{"compound": "As2MnNiO6", "space_group": "R3m", "method": "PET-OMat-S (machine-learned potential)", "elastic constant C44 [GPa]": 26.17, "highest zone-centre vibration of the computed cell [cm⁻¹]": 717.9, "Poisson's ratio (Hill average)": 0.292, "longitudinal speed of sound in a polycrystal [km/s]": 5.189, "transverse speed of sound in a polycrystal [km/s]": 2.811, "elastic Debye temperature [K]": 399.1}
{"compound": "half-Heusler IrMnSb", "system": "neutral interstitial Sb, 24-atom cell, from the pure elements", "method": "BLYP", "remark": "doubtful: it includes the strain energy of another functional's geometry", "formation energy [eV]": 3.85}
{"compound": "Li2Ag2Cl3Br", "space_group": "R3m", "system": "(11-20) surface, 3.8 Å film", "method": "revPBE+D3(BJ)", "calculated band gap [eV]": 3.45}
{"compound": "monoclinic Ga2S3", "method": "DFT (LDA)", "volume [Å³ per atom]": 20.6, "experiment": "volume = 21.34 Å³/atom (294 K, diffraction)"}